formula & symmetry & system & method & result & lab value \\
\hline
HfNbGe2 & P4/mmm & - & DFT (r2SCAN) & elastic stiffness coefficient c13 45.16 GPa; elastic stiffness coefficient c33 317.9 GPa; elastic stiffness coefficient c44 34.25 GPa; free-carrier plasma energy averaged over all directions 4.361 eV; in-plane Drude plasma frequency 4.118 eV; free-carrier plasma energy in the c direction 4.811 eV & - \\
NbSiC2 & P3m1 & - & DFT (r2SCAN) & elastic stiffness coefficient c13 114.8 GPa; elastic stiffness coefficient c33 375.9 GPa; elastic stiffness coefficient c44 66.22 GPa; free-carrier plasma energy averaged over all directions 3.930 eV; in-plane Drude plasma frequency 3.791 eV; free-carrier plasma energy in the c direction 4.194 eV & - \\
CdZnTe2 & P3m1 & - & DFT-PBEsol & elastic stiffness coefficient c13 28.32 GPa; elastic stiffness coefficient c33 86.75 GPa; elastic stiffness coefficient c44 14.71 GPa; ν (Hill average) 0.326; polycrystalline P-wave velocity 3.425 km s⁻¹; transverse wave speed c_T in a polycrystalline solid 1.739 km s⁻¹ & - \\
SbAuPdSn & P3m1 & - & DFT (r2SCAN) & elastic stiffness coefficient c13 69.74 GPa; elastic stiffness coefficient c33 172.7 GPa; elastic stiffness coefficient c44 30.91 GPa; free-carrier plasma energy averaged over all directions 6.440 eV; in-plane Drude plasma frequency 6.847 eV; free-carrier plasma energy in the c direction 5.537 eV & - \\
ordered Ga0.5Al0.5P & P-4m2 & - & DFT-PBEsol & elastic stiffness coefficient c13 63.83 GPa; elastic stiffness coefficient c33 131.6 GPa; elastic stiffness coefficient c44 62.85 GPa; ν (Hill average) 0.261; Vickers hardness predicted by an empirical model 7.425 GPa; polycrystalline P-wave velocity 6.838 km s⁻¹ & - \\
hcp Y & P63/mmc & - & DFT (r2SCAN) & elastic stiffness coefficient c13 19.30 GPa; elastic stiffness coefficient c33 75.52 GPa; elastic stiffness coefficient c44 23.46 GPa; free-carrier plasma energy averaged over all directions 3.905 eV; in-plane Drude plasma frequency 3.202 eV; free-carrier plasma energy in the c direction 5.023 eV & C13 21 GPa, C33 76.9 GPa (295 K, measured values compiled by Hearmon), C44 24.31 GPa (hcp, single crystal, 300 K, adiabatic) \\
ordered Nb0.5Ta0.5W & P4/mmm & - & DFT-PBEsol & elastic stiffness coefficient c13 191.9 GPa; elastic stiffness coefficient c33 400.2 GPa; elastic stiffness coefficient c44 72.17 GPa; ν (Hill average) 0.355; polycrystalline P-wave velocity 4.788 km s⁻¹; transverse wave speed c_T in a polycrystalline solid 2.272 km s⁻¹ & - \\
ordered GeS0.5Te0.5 & R3m & under biaxial strain of -0.5% in the (0001) plane & rev-vdW-DF2 & elastic stiffness coefficient c13 24.30 GPa; elastic stiffness coefficient c33 39.87 GPa; elastic stiffness coefficient c44 34.06 GPa; ν (Hill average) 0.230 & - \\
AlNbC2 & P3m1 & - & DFT-PBEsol & elastic stiffness coefficient c13 130.1 GPa; elastic stiffness coefficient c33 238.6 GPa; elastic stiffness coefficient c44 103.6 GPa; free-carrier plasma energy averaged over all directions 2.597 eV; in-plane Drude plasma frequency 2.605 eV; free-carrier plasma energy in the c direction 2.583 eV & - \\
ZrVC2 & P4/mmm & - & DFT (LDA) & elastic stiffness coefficient c13 112.3 GPa; elastic stiffness coefficient c33 608.9 GPa; elastic stiffness coefficient c44 168.4 GPa; ν (Hill average) 0.217; polycrystalline P-wave velocity 8.959 km s⁻¹; transverse wave speed c_T in a polycrystalline solid 5.389 km s⁻¹ & - \\
β-tin Si & I41/amd & - & DFT-PBEsol & elastic stiffness coefficient c13 71.47 GPa; elastic stiffness coefficient c33 191.9 GPa; elastic stiffness coefficient c44 60.33 GPa; ν (Hill average) 0.297; polycrystalline P-wave velocity 7.795 km s⁻¹; transverse wave speed c_T in a polycrystalline solid 4.188 km s⁻¹ & Si (Fd-3m): longitudinal speed of sound 9050 m/s, or 9.05 km/s (average value), transverse speed of sound 5.34 km/s; Si (phase not stated): Poisson's ratio 0.22 (single crystal, listed for {111} silicon) \\
WVC2 & R3m & - & DFT-PBEsol & elastic stiffness coefficient c13 207.5 GPa; elastic stiffness coefficient c33 319.9 GPa; elastic stiffness coefficient c44 59.41 GPa; free-carrier plasma energy averaged over all directions 4.968 eV; in-plane Drude plasma frequency 4.953 eV; free-carrier plasma energy in the c direction 4.998 eV & - \\
KO3Br & R3m & - & DFT-PBEsol & elastic stiffness coefficient c13 13.37 GPa; elastic stiffness coefficient c33 23.68 GPa; elastic stiffness coefficient c44 16.39 GPa; ν (Hill average) 0.221; polycrystalline P-wave velocity 3.498 km s⁻¹; transverse wave speed c_T in a polycrystalline solid 2.094 km s⁻¹ & - \\
InBN2 & P-4m2 & - & DFT-PBEsol & elastic stiffness coefficient c13 155.2 GPa; elastic stiffness coefficient c33 429.6 GPa; elastic stiffness coefficient c44 119.3 GPa; ν (Hill average) 0.278; polycrystalline P-wave velocity 7.595 km s⁻¹; transverse wave speed c_T in a polycrystalline solid 4.210 km s⁻¹ & - \\
Sr2PBr & R-3m & - & DFT-PBEsol & elastic stiffness coefficient c13 19.93 GPa; elastic stiffness coefficient c33 46.90 GPa; elastic stiffness coefficient c44 19.81 GPa; ν (Hill average) 0.243; polycrystalline P-wave velocity 3.952 km s⁻¹; transverse wave speed c_T in a polycrystalline solid 2.301 km s⁻¹ & - \\
hexagonal close-packed ruthenium metal & - & under an applied pressure of 4.5 GPa & DFT (LDA) & elastic stiffness coefficient c13 228.1 GPa; elastic stiffness coefficient c33 769.0 GPa; elastic stiffness coefficient c44 219.7 GPa; ν (Hill average) 0.257; polycrystalline P-wave velocity 7.338 km s⁻¹; transverse wave speed c_T in a polycrystalline solid 4.198 km s⁻¹ & Ru (P63/mmc) at ambient pressure: C44 189.1 GPa, longitudinal speed of sound 6.534 km/s (298 K), transverse speed of sound 3.93 km/s (single crystal, 295 K); Ru (hcp, P63/mmc) at ambient pressure: C13 168.2 GPa (single crystal, 298 K, adiabatic), C33 624.2 GPa (single crystal, 298 K, adiabatic), Poisson's ratio 0.25 \\
calcite-type cadmium carbonate & - & - & DFT-PBEsol & elastic stiffness coefficient c13 78.95 GPa; elastic stiffness coefficient c33 101.7 GPa; elastic stiffness coefficient c44 34.94 GPa; ν (Hill average) 0.347; polycrystalline P-wave velocity 5.486 km s⁻¹; transverse wave speed c_T in a polycrystalline solid 2.652 km s⁻¹ & - \\
rutile stannic oxide & P42/mnm & - & DFT-PBEsol & elastic stiffness coefficient c13 142.7 GPa; elastic stiffness coefficient c33 402.5 GPa; elastic stiffness coefficient c44 89.12 GPa; ν (Hill average) 0.300 & C13 155.5 GPa (single crystal), C33 449.6 GPa (single crystal), C44 103.1 GPa (cassiterite (rutile structure), 298 K), Poisson's ratio 0.291 (polycrystal, 293 K) \\
Ca2PCl & R-3m & - & DFT-PBEsol & elastic stiffness coefficient c13 21.89 GPa; elastic stiffness coefficient c33 56.14 GPa; elastic stiffness coefficient c44 21.33 GPa; ν (Hill average) 0.246; polycrystalline P-wave velocity 5.345 km s⁻¹; transverse wave speed c_T in a polycrystalline solid 3.100 km s⁻¹ & - \\
thallium metal & P63/mmc & - & DFT-PBEsol & elastic stiffness coefficient c13 29.40 GPa; elastic stiffness coefficient c33 64.44 GPa; elastic stiffness coefficient c44 9.87 GPa; ν (Hill average) 0.419 & C13 29.9 GPa (hexagonal, single crystal, 298 K), C33 52.8 GPa (hexagonal, single crystal, 298 K, adiabatic), C44 7.2 GPa (hexagonal, single crystal, 298 K), Poisson's ratio 0.46 (hcp) \\
RhNiTi2 & P4/mmm & - & DFT-PBEsol & elastic stiffness coefficient c13 169.1 GPa; elastic stiffness coefficient c33 238.2 GPa; elastic stiffness coefficient c44 55.34 GPa; ν (Hill average) 0.381; polycrystalline P-wave velocity 5.772 km s⁻¹; transverse wave speed c_T in a polycrystalline solid 2.535 km s⁻¹ & - \\
Al2PAs & P-4m2 & +2% biaxial strain in the (001) plane & DFT-PBEsol & elastic stiffness coefficient c13 55.91 GPa; elastic stiffness coefficient c33 101.7 GPa; elastic stiffness coefficient c44 55.53 GPa; strain energy 6.030 meV per atom; average in-plane normal stress (+ tensile, − compressive) 2.200 GPa; ν (Hill average) 0.258 & - \\
BAlN2 & P3m1 & - & DFT-PBEsol & elastic stiffness coefficient c13 112.5 GPa; elastic stiffness coefficient c33 640.2 GPa; elastic stiffness coefficient c44 120.3 GPa; ν (Hill average) 0.261; Vickers hardness predicted by an empirical model 21.71 GPa; polycrystalline P-wave velocity 11.55 km s⁻¹ & - \\
CuPt-type In0.5Ga0.5P & - & - & DFT-PBEsol & elastic stiffness coefficient c13 40.36 GPa; elastic stiffness coefficient c33 149.4 GPa; elastic stiffness coefficient c44 35.45 GPa; ν (Hill average) 0.272; Vickers hardness predicted by an empirical model 6.016 GPa; polycrystalline P-wave velocity 5.307 km s⁻¹ & - \\
wurtzite aluminium phosphide & - & - & DFT-PBEsol & elastic stiffness coefficient c13 45.93 GPa; elastic stiffness coefficient c33 171.9 GPa; elastic stiffness coefficient c44 35.92 GPa; ν (Hill average) 0.283; Vickers hardness predicted by an empirical model 6.655 GPa; polycrystalline P-wave velocity 7.872 km s⁻¹ & AlP (zincblende, F-43m): Knoop hardness 500 kgf/mm² \\
GaAl2As2Sb & I-4m2 & - & DFT (LDA) & elastic stiffness coefficient c13 51.02 GPa; elastic stiffness coefficient c33 103.0 GPa; elastic stiffness coefficient c44 46.83 GPa; ν (Hill average) 0.269; Vickers hardness predicted by an empirical model 5.629 GPa; polycrystalline P-wave velocity 5.114 km s⁻¹ & - \\
Ti2Pt2GeSi & P-4m2 & - & DFT-PBEsol & elastic stiffness coefficient c13 143.6 GPa; elastic stiffness coefficient c33 235.0 GPa; elastic stiffness coefficient c44 90.97 GPa; ν (Hill average) 0.325; polycrystalline P-wave velocity 5.272 km s⁻¹; transverse wave speed c_T in a polycrystalline solid 2.686 km s⁻¹ & - \\
α-Zr & P63/mmc & - & DFT-PBE & elastic stiffness coefficient c13 66.15 GPa; elastic stiffness coefficient c33 164.1 GPa; elastic stiffness coefficient c44 25.33 GPa; ν (Hill average) 0.339; polycrystalline P-wave velocity 4.635 km s⁻¹; transverse wave speed c_T in a polycrystalline solid 2.290 km s⁻¹ & C13 65.88 GPa (hcp, single crystal, 298 K), C33 164.8 GPa (single crystal, ultrasonic), C44 32.14 GPa (α (hcp), single crystal, 298 K, adiabatic), Poisson's ratio 0.331 (sound velocities), longitudinal speed of sound 4650 m/s (hexagonal, 298 K), transverse speed of sound 2.3 km/s \\
AgAuSn & R3m & - & DFT-PBEsol & elastic stiffness coefficient c13 90.78 GPa; elastic stiffness coefficient c33 153.3 GPa; elastic stiffness coefficient c44 36.45 GPa; ν (Hill average) 0.400; polycrystalline P-wave velocity 3.103 km s⁻¹; transverse wave speed c_T in a polycrystalline solid 1.266 km s⁻¹ & - \\
PtCuAl & P3m1 & - & DFT (r2SCAN) & elastic stiffness coefficient c13 121.9 GPa; elastic stiffness coefficient c33 305.3 GPa; elastic stiffness coefficient c44 58.36 GPa; free-carrier plasma energy averaged over all directions 7.115 eV; in-plane Drude plasma frequency 6.728 eV; free-carrier plasma energy in the c direction 7.832 eV & - \\
BaCO3 & R3m & - & DFT-PBEsol & elastic stiffness coefficient c13 35.55 GPa; elastic stiffness coefficient c33 38.70 GPa; elastic stiffness coefficient c44 20.02 GPa; ν (Hill average) 0.286; polycrystalline P-wave velocity 4.241 km s⁻¹; transverse wave speed c_T in a polycrystalline solid 2.321 km s⁻¹ & - \\
GaBAsSb & R3m & - & DFT-PBEsol & elastic stiffness coefficient c13 33.66 GPa; elastic stiffness coefficient c33 192.3 GPa; elastic stiffness coefficient c44 48.89 GPa; ν (Hill average) 0.216; Vickers hardness predicted by an empirical model 8.800 GPa; polycrystalline P-wave velocity 5.321 km s⁻¹ & - \\